DFT results

compound & space group & experiment & theory & volume [Å³ per atom] \\
\hline
TeSe$_2$O$_6$ & P$\bar{3}$ & - & r²SCAN+rVV10 & 15.2 \\
ZrHS & P4/nmm & - & DFT (r2SCAN) & 14.4 \\
Li2MgCdSb2 & P-4m2 & - & hybrid DFT (HSE06) & 24.6 \\
Zr$_9$Pt$_{11}$ & I4/m & volume 18.26 Å³/atom (diffraction) & DFT (r2SCAN) & 18.5 \\
Ho(IO3)3 & P21/c & - & r²SCAN+D4 & 17.1 \\
ThHfN2 & R-3m & - & DFT (r2SCAN) & 14.1 \\
3R-copper indium oxide & - & volume 13.60 Å³/atom (diffraction) & vdW-DF-cx & 13.7 \\
CaPdSi & P2$_1$/c & - & r²SCAN+rVV10 & 19.3 \\